Calculated properties

formula  space group  system  method  remark  calculated band gap [eV]  experiment
Hf2 S5 Se1 Zr1  -  two-dimensional structure  DFT (r2SCAN)  -  1.33  -
C4 Hf1 Sn3  P-43m  -  DFT (PBE)  -  1.81  -
ordered In0.5Ga0.5N  -  (11-20) surface slab, roughly 8 angstroms thick, using the ordered phase's crystallographic axes  HSE06@PBE  -  1.78  -
Li2 Lu1 Mg1  Fm-3m  -  WC  -  0.00  -
Pt4S4TeSe3  -  sheet  optB88-vdW  -  1.27  -
C4 Ge2 Si5 Sn1  Pm  -  DFT (PBEsol)  -  0.00  -
Pb2SeTe  R-3m  -  hybrid DFT (HSE06)  -  0.89  PbSe0.5Te0.5 (alloy, Fm-3m): band gap 0.3 eV (300 K, optical gap)
InAlS3  R3c  (11-20) surface, 9.4 Å film  PBE0@PBE  -  3.11  -
Ga1 O3 Y1  R-3c  -  hybrid DFT (HSE06)  -  5.41  -
B1 N1  P-6m2  two-dimensional structure, 3-layer  DFT (PBEsol)  -  4.32  B1 N1 (P-6m2): optical gap 5.83 eV (film, 1 layer, UV-vis absorption)
ordered In0.75Ga0.25Se  P3m1  -  B3LYP  -  1.46  -
rutile GeO2  -  (001)-oriented surface, t_film = 7.3 Å  HSE06@PBE  -  1.99  bulk GeO2 (rutile, P42/mnm): band gap 4.68 eV
γ-InSe  -  -  DFT (LDA)  doubtful: the gap is so narrow that the bands may be crossed or inverted  0.10  band gap 1.32 eV (rhombohedral, indirect)
As1 B3 P1 Sb1  P3m1  (11-20)-oriented surface, t_film = 6.8 Å  PBE0@PBE  -  1.60  -
H1 La1 S1  P4/nmm  -  DFT (PBE)  doubtful: the gap is so narrow that the bands may be crossed or inverted  0.05  -
Se4 Sn1 Ta1  -  two-dimensional structure  DFT (r2SCAN)  -  0.00  -
Hf2PbSi3N8  Pm  -  DFT (PBEsol)  -  0.77  -
ordered In0.75Al0.25N  Pm  -  hybrid DFT (HSE06)  -  1.45  -
beta-RuP4  P-1  -  DFT (r2SCAN)  -  1.34  band gap 0.64 eV (h, triclinic, powder, 400 to 550 K, thermal gap, twice the resistivity activation energy, resistivity vs temperature)
Au2 Cu2 Pb2 Zr3  Amm2  -  optB88-vdW  -  0.00  -
As1 Se3 Tl3  R3m  -  hybrid DFT (HSE06)  -  1.49  band gap 1.3 eV
Mg3S2Se  P31m  -  HSE06@PBE  -  4.10  -
Al1 Cl3  C2/m  two-dimensional structure, 2-layer  PBE0@PBE  -  7.65  -
Ge2 Pd1 Pt1  Pmn2_1  (100)-oriented surface, t_film = 7.3 Å  DFT (PBEsol)  -  0.00  -